Computed values

| compound | space group | theory | Reuss-averaged bulk modulus at 300 K (PBEsol) [GPa] | observed |
|---|---|---|---|---|
| NaCl-type calcium monoselenide | - | PBEsol, Reuss's bound at 300 K | 49.5 | bulk modulus = 51 GPa (equation of state) |
| HfMgH4 | R-3m, #166 | PBEsol, Reuss's bound at 300 K | 89 | - |
| Ir7Sc4Si6 | Im-3m, #229 | PBEsol, Reuss's bound at 300 K | 199.7 | - |
| Li2MgIn | Fm-3m | PBEsol, Reuss's bound at 300 K | 28.4 | - |
| LiBaBi | Pnma | PBEsol, Reuss's bound at 300 K | 27 | - |
| AlAuHf | F-43m, #216 | PBEsol, Reuss's bound at 300 K | 130.8 | - |
| Nb4TaBa2O9 | P4/mmm, #123 | PBEsol, Reuss's bound at 300 K | 187.9 | - |
| HgTm | Pm-3m, #221 | PBEsol, Reuss's bound at 300 K | 76 | - |
| Zr5AlSb3 | P63/mcm | PBEsol, Reuss's bound at 300 K | 117.5 | - |
| Ti5Si3N | P63/mcm, #193 | PBEsol, Reuss's bound at 300 K | 165.8 | - |
| In5PdPr | P4/mmm, #123 | PBEsol, Reuss's bound at 300 K | 66.5 | - |
| SnLiSb | R3m, #160 | PBEsol, Reuss's bound at 300 K | 23 | - |
| Tl2CuMg3Ca3 | P-62m, #189 | PBEsol, Reuss's bound at 300 K | 36.7 | - |
| Ga7Pt3 | Im-3m, #229 | PBEsol, Reuss's bound at 300 K | 122.7 | - |
| Mo5Ge3C | P63/mcm, #193 | PBEsol, Reuss's bound at 300 K | 222.4 | - |
| Ga4Ni5Nb | P-3m1, #164 | PBEsol, Reuss's bound at 300 K | 173.9 | - |